Computed values

Th3P4 [I-43d] / MS2 / theoretical width of the largest electronic gap close to E_F: 0.479 eV / theoretical energy gap between occupied and unoccupied states: 0.479 eV [expt.: band gap = 0.44 eV (experimental value quoted from Schoenes et al.)]
thortveitite-type scandium digermanate, lithium atom occupying a germanium lattice site, 25% Li / HSE06 / theoretical width of the largest electronic gap close to E_F: 2.995 eV / theoretical energy gap between occupied and unoccupied states: 2.754 eV / total magnetic moment per cell: 3 μ_B / highest spin moment of any atom: 0.860 μ_B
SrN6 [Fddd], neutral N vacancy (2-fold site), 56-atom cell / PBE0 / theoretical width of the largest electronic gap close to E_F: 3.644 eV / theoretical energy gap between occupied and unoccupied states: 2.113 eV / total magnetic moment per cell: 1 μ_B / highest spin moment of any atom: 0.182 μ_B
wurtzite-kesterite Ag2S4SiZn, oxygen atom occupying a sulfur lattice site (site 2 of 4), 1 in 16 / HSEsol / theoretical width of the largest electronic gap close to E_F: 2.762 eV / theoretical energy gap between occupied and unoccupied states: 2.762 eV [expt.: undoped Ag2S4SiZn (monoclinic, Pc): band gap = 3.28 eV (direct)]
monoclinic AsFHfO4 [C2/m], chlorine atom occupying an oxygen lattice site (site 1 of 3), 1 in 16 / M06-SX / theoretical width of the largest electronic gap close to E_F: 2.520 eV / theoretical energy gap between occupied and unoccupied states: 2.280 eV / total magnetic moment per cell: 1 μ_B / highest spin moment of any atom: 0.269 μ_B
alpha-SnS [Pnma], As substituting for S, 1 in 16 / HSE06 / theoretical width of the largest electronic gap close to E_F: 0.907 eV / theoretical energy gap between occupied and unoccupied states: 0.000 eV [expt.: undoped SnS (orthorhombic (GeS-type, Pnma)): band gap = 1.16 eV (single crystal, 20 K, x-polarised optical absorption)]
tetragonal ordered In0.8Al0.2As [I-4], gallium atom occupying an indium lattice site, 1 in 16 / GW (G0W0@r2SCAN) / theoretical width of the largest electronic gap close to E_F: 0.756 eV / theoretical energy gap between occupied and unoccupied states: 0.756 eV
chalcopyrite BCuS2, tantalum atom occupying a copper lattice site, 1 in 8 / HSE06 / theoretical width of the largest electronic gap close to E_F: 1.440 eV / theoretical energy gap between occupied and unoccupied states: 0.576 eV [expt.: BCuS2 (I-42d): optical gap = 3.61 eV (at an unstated temperature, by diffuse reflectance, on a powder)]
kapellasite (Cl2Cu3H6O6Zn), iron atom occupying a copper lattice site, 1 in 6 / HISS (remark: doubtful) / theoretical width of the largest electronic gap close to E_F: 2.879 eV
Sn2SiGeO8 [C2], neutral O vacancy (site 3 of 4), 24-atom cell / PBEsol / theoretical width of the largest electronic gap close to E_F: 2.721 eV / theoretical energy gap between occupied and unoccupied states: 2.721 eV
monoclinic lithium triniobate [Cm], sodium atom occupying a lithium lattice site, 1 in 4 / DD-RSH-CAM / theoretical width of the largest electronic gap close to E_F: 5.023 eV / theoretical energy gap between occupied and unoccupied states: 5.023 eV [expt.: undoped LiNb3O8 (P21/c): band gap = 3.71 eV (powder, diffuse reflectance)]
IScTe, bismuth atom occupying a tellurium lattice site in a sheet, 1 in 12 / HSE06 / theoretical width of the largest electronic gap close to E_F: 1.020 eV / theoretical energy gap between occupied and unoccupied states: 0.000 eV
α-Al2O3 [R-3c], Pt substituting for Al, 1 in 16 / HSE06 / theoretical width of the largest electronic gap close to E_F: 2.535 eV / theoretical energy gap between occupied and unoccupied states: 1.661 eV / total magnetic moment per cell: 1 μ_B / highest spin moment of any atom: 0.599 μ_B [expt.: undoped Al2O3 (α, R-3c): band gap = 8.8 eV (300 K)]
rhombohedral NaO6Pb2Sc [R3], neutral missing oxygen atom (site 1 of 2), 30-atom cell / HSE12 / theoretical width of the largest electronic gap close to E_F: 1.376 eV / theoretical energy gap between occupied and unoccupied states: 1.376 eV
CsMnCrF6 [P312], neutral Cr interstitial, 27-atom cell / HSE06 / theoretical width of the largest electronic gap close to E_F: 3.119 eV / theoretical energy gap between occupied and unoccupied states: 3.119 eV / total magnetic moment per cell: 30 μ_B / highest spin moment of any atom: 4.639 μ_B
cubic CoF6Fr2 [Fm-3m], cesium atom occupying a francium lattice site, 12.5% Cs / TPSSh (remark: doubtful: the run may have ended in a false, metastable or unconverged electronic or spin state) / theoretical width of the largest electronic gap close to E_F: 2.053 eV / theoretical energy gap between occupied and unoccupied states: 2.053 eV / total magnetic moment per cell: 4 μ_B / highest spin moment of any atom: 0.991 μ_B
hexagonal STeW [P-6m2], neutral interstitial hydrogen, 24-atom cell / r2SCANh (remark: doubtful) / theoretical width of the largest electronic gap close to E_F: 0.685 eV / total magnetic moment per cell: 0.500 μ_B / highest spin moment of any atom: 0.102 μ_B
tetradymite-type Sb2SeTe2 [R-3m], Al substituting for Sb, 7.14% Al / rev-vdW-DF2 / theoretical width of the largest electronic gap close to E_F: 0.317 eV / theoretical energy gap between occupied and unoccupied states: 0.317 eV [expt.: undoped Sb2SeTe2 (R-3m): band gap = 0.34 eV (296 K, optical transmission)]
orthorhombic GaInN4Sc2 [Pmmm], arsenic atom occupying a nitrogen lattice site (next to 2 Ga and 4 Sc), 1 in 16 / HSE06 / theoretical width of the largest electronic gap close to E_F: 0.334 eV / theoretical energy gap between occupied and unoccupied states: 0.334 eV
Cu2SiSSe2 [Cmc21] / r2SCAN / theoretical width of the largest electronic gap close to E_F: 1.119 eV / theoretical energy gap between occupied and unoccupied states: 1.119 eV
wurtzite-derived magnesium germanium nitride, palladium atom occupying a germanium lattice site, 1 in 8 / DD-r2SCANH (remark: doubtful) / theoretical width of the largest electronic gap close to E_F: 1.972 eV [expt.: MgGeN2 (Pna21): band gap = 4.28 eV (film, optical transmittance)]
orthorhombic P2PdRb2 [Cmcm] / HSE06 / theoretical width of the largest electronic gap close to E_F: 1.820 eV / theoretical energy gap between occupied and unoccupied states: 1.820 eV
orthorhombic CsKSnZn [Amm2] / HSE06 / theoretical width of the largest electronic gap close to E_F: 0.771 eV / theoretical energy gap between occupied and unoccupied states: 0.771 eV
monoclinic Bi2O10Se3 [C2/c], arsenic atom occupying a bismuth lattice site, 1 in 4 / BLYP / theoretical width of the largest electronic gap close to E_F: 3.790 eV / theoretical energy gap between occupied and unoccupied states: 3.790 eV
CaMnGe2O7 [C2] / HISS / theoretical width of the largest electronic gap close to E_F: 3.612 eV / theoretical energy gap between occupied and unoccupied states: 3.612 eV / highest spin moment of any atom: 2.741 μ_B
cubic Br3Ca3Sb [Pm-3m], tin atom occupying an antimony lattice site, 1 in 4 / PBEsol (remark: doubtful: the moment doesn't fit the electron count, so bands are partly filled on this k-mesh) / theoretical width of the largest electronic gap close to E_F: 1.083 eV / theoretical energy gap between occupied and unoccupied states: 0.000 eV
tetragonal ordered SrSe0.8Te0.2 [I4/m], arsenic atom occupying a selenium lattice site, 1 in 16 / HSE06 / theoretical width of the largest electronic gap close to E_F: 1.431 eV / theoretical energy gap between occupied and unoccupied states: 1.022 eV / total magnetic moment per cell: 1 μ_B
wurtzite-stannite CZGS, phosphorus atom occupying a sulfur lattice site (site 1 of 3), 1 in 16 / HSE06 / theoretical width of the largest electronic gap close to E_F: 1.468 eV / theoretical energy gap between occupied and unoccupied states: 0.000 eV [expt.: undoped Cu2ZnGeS4 (Pmn21): band gap = 2.02 eV (300 K, polarized absorption)]
tetragonal K2Na2SeTe [P4mm], sulfur atom occupying a tellurium lattice site, 1 in 8 / r2SCANh / theoretical width of the largest electronic gap close to E_F: 3.021 eV / theoretical energy gap between occupied and unoccupied states: 3.021 eV
rhombohedral Cd2S6SeZn5 [R3m], neutral zinc-on-cadmium antisite defect (next to 4 S), 42-atom cell / SCAN0 / theoretical width of the largest electronic gap close to E_F: 2.711 eV / theoretical energy gap between occupied and unoccupied states: 2.711 eV
monoclinic C2LaLiO6 [C2/c], chlorine atom occupying an oxygen lattice site (site 3 of 3), 1 in 24 / HSE06 / theoretical width of the largest electronic gap close to E_F: 3.301 eV / theoretical energy gap between occupied and unoccupied states: 3.301 eV / total magnetic moment per cell: 1 μ_B / highest spin moment of any atom: 0.233 μ_B
tetragonal CuGaHg2Se4 [I-42m] / HSE06 / theoretical width of the largest electronic gap close to E_F: 0.483 eV / theoretical energy gap between occupied and unoccupied states: 0.483 eV